NaBaZrBiO6 (F-43m, cubic), +1% equibiaxial strain in (001) by HSE06@PBE → computed lowest direct bandgap 2.996 eV
rock-salt hafnium mononitride by GGA-PBE → atomic volume 11.7 Å3/atom [measured: volume = 11.53 Å³/atom (diffraction)]
K2CdSiSe4 (I-4, tetragonal), uniaxial strain ε = +1.5% along [110] by LDA → computed VBM–CBM gap 1.71 eV
GaAlNP (Pmc21) by GGA-PBE → calculated density 3.817 g cm⁻³, average nearest-neighbour interatomic distance 2.067 Å, cell parameter a 3.496 Å, b-axis length 6.118 Å, c lattice constant 5.763 Å, average nearest-neighbor distance at the 4-coordinate P site 2.341 Å
L12 lanthanum tristannide by PBEsol+D3 → E_f -0.67 eV/atom [measured: formation enthalpy = -60.25 kcal/mol, or -0.6532 eV/atom (AuCu3 type, 298 K, DTA)]
MnHgSeTe (P3m1, trigonal) by MS2 (remark: not the ground state; doubtful: it includes the strain energy of another functional's geometry) → E_f -0.25 eV/atom
GeSiN2O (P2_1, monoclinic) by GGA-PBEsol (remark: without LO-TO splitting) → top zone-centre optical mode 985 cm⁻¹
strontium stannate (Imma, orthorhombic) by MACE-MPA-0+D3(BJ) (machine-learned potential) → ΔE (vs. Pm-3m phase) -43.30 meV atom⁻¹
Ge3SiO8 (P2/m, monoclinic), under an applied pressure of 10 GPa by vdW-DF-C09 → average electron effective mass 0.33 mₑ
Sr3MgPtO6 (R-3c), -0.8% uniaxial strain along [1-100] by LDA → average transverse strain 0.216 %
CdHgSSe (R3m) by revPBE+D3(BJ) (remark: without LO-TO splitting) → top zone-centre optical mode 263 cm⁻¹
Zn2TiSnO6 (R3, rhombohedral) by GGA-PBEsol (remark: doubtful) → c lattice constant 13.95 Å
Ge3Si3N8 (Pm, monoclinic), +1.5% shear deformation between [100] and [010] by LDA → hole eff. mass (directional harmonic avg.) 1.216 mₑ
wurtzite aluminum antimonide by GGA-PBE → atomic volume 30.2 Å3/atom [measured: AlSb (F-43m): volume = 28.86 Å³/atom (diffraction)]
D022-TiGa3 by GGA-PBE → calculated density 6.697 g cm⁻³, average nearest-neighbour interatomic distance 2.688 Å, cell parameter a 3.802 Å, c lattice constant 8.818 Å, average nearest-neighbor distance at the 12-coordinate Ti site 2.837 Å [measured: a = 3.789, c = 8.734 Å (D022)]
SnSSe (P2/m), +3% uniaxial strain along [001] by B3PW91 → computed VBM–CBM gap 1.58 eV [measured: SnSSe (alloy, P-3m1): band gap = 1.59 eV (nanostructure, diffuse reflectance)]
vanadium disulfide, two-dimensional structure, same cell size and shape as WS2 by GGA-PBE (remark: doubtful: so small a gap may close between the k-points) → computed VBM–CBM gap 0.10 eV
In4Al2As3Sb3 (P3m1, trigonal) by GGA-PBEsol (remark: doubtful) → Voigt–Reuss–Hill shear modulus 18.56 GPa, VRH-averaged elastic modulus E 49.78 GPa, single-crystal elastic constant C11 76.58 GPa, single-crystal elastic constant C12 49.98 GPa, single-crystal elastic constant C13 29.63 GPa, single-crystal elastic constant C33 97.75 GPa
Ga3BSb4 (P3m1, trigonal) by GGA-PBEsol → E_f 0.13 eV/atom
zirconium diphosphide (Pnma, orthorhombic) by MACE-MPA-0 (machine-learned potential) → E_f -0.94 eV/atom
MnPtGa (P6_3/mmc, hexagonal), uniaxial strain ε = +1% along [1-100] by GGA-PBEsol → average transverse strain -0.378 %
MnFe2Co (Pmmm, orthorhombic), uniaxial strain ε = -0.75% along [100] by MACE-MPA-0 (machine-learned potential) → strain-induced change in total energy 0.227 meV atom⁻¹, uniaxial stress (+ tensile, − compressive) -0.846 GPa
Hf2Zr2C3N (R3m, rhombohedral), uniaxial strain ε = +1.5% along [0001] by GGA-PBE → atomic volume 12.7 Å3/atom
SrHfTa2O8 (Cm) by GGA-PBE (remark: doubtful) → hole eff. mass (directional harmonic avg.) 2.681 mₑ
Ba2ZrMnO6 (P4/mmm, tetragonal) by GGA-PBE → highest spin magnetic moment among all atomic sites 2.817 μB
zinc-blende BeSe (F-43m), +1% uniaxial strain along [110] by GW (G0W0 from PBEsol) → computed lowest direct bandgap 5.642 eV [measured: unstrained BeSe (zincblende, F-43m): smallest direct gap = 5.5 eV (direct gap at zone centre)]
GaVAs2I2 (Cm, monoclinic) by PBE+D3(BJ) → calculated density 5.679 g cm⁻³, average nearest-neighbour interatomic distance 2.569 Å, cell parameter a 14.89 Å, b-axis length 3.696 Å, c lattice constant 5.876 Å, angle β between the conventional lattice vectors a and c 108.5 deg
SnSiSe4 (Cmmm, orthorhombic), same cell size and shape as SnGeSe4 by GGA-PBEsol → N(E) within ~0.2 eV of EF 0.389 states/eV per atom
InCuO (P4_322, tetragonal) by GGA-PBE → computed VBM–CBM gap 0.00 eV
half-Heusler lithium zinc nitride by GW (G0W0 from PBE) → computed lowest direct bandgap 1.460 eV [measured: band gap = 1.98 eV (photoacoustic spectroscopy)]
InSc3N4 (P-6m2, hexagonal), +0.75% shear deformation between [11-20] and [0001] by HSE06+D3(BJ)-ATM → computed VBM–CBM gap 2.19 eV
CeOTe (P3m1, trigonal), +1.6% biaxial strain in (11-20), no Poisson relaxation by GGA-PBE → average nearest-neighbour interatomic distance 2.661 Å, shortest O–X distance (X in the first shell) 2.288 Å, longest O bond length in the first coordination shell 2.422 Å